## monoclinic CrAs$_{3}$Se$_{6}$S$_{2}$ (space group C2/m)
PBEsol+DMFT results
largest long-lived d-shell local moment in the paramagnetic state: 2.459 Bohr magnetons
largest instantaneous d-electron local moment: 2.911 Bohr magnetons

## monoclinic CrNiF$_{5}$ (space group C2/c)
PBEsol results
maximum local spin moment: 2.790 Bohr magnetons

## monoclinic CoNbTa$_{2}$Zr$_{2}$ (space group C2/m)
PET-OMAD-S (machine-learned potential) results
cell volume per atom: 18.1 A^3/atom

## monoclinic In$_{8}$Al$_{2}$As$_{8}$BiSb (space group Pm)
HSE06 results
remark: doubtful: it includes the strain energy of another functional's geometry
formation enthalpy: -0.34 eV per atom

## trigonal B$_{6}$PBi$_{3}$Sb$_{2}$ (space group P3m1)
PBEsol results
cell volume per atom: 18.0 A^3/atom

## cubic Ce$_{3}$Te$_{4}$ (space group I-43d)
HSE06 results
theoretical E$_{g}$: 0.00 eV

## Sn$_{2}$GeSe$_{6}$, two-dimensional crystal, both in-plane lattice constants changed by -1%
r²SCAN results
E$_{vac}$ − E$_{CBM}$: 5.42 eV

## cinnabar (mercury(II) sulfide) (space group P3$_{2}$21), at p = 0.5 GPa
optPBE-vdW results
theoretical E$_{g}$^dir: 1.348 eV
lab value: HgS (P3221) at ambient pressure: band gap 2.0 eV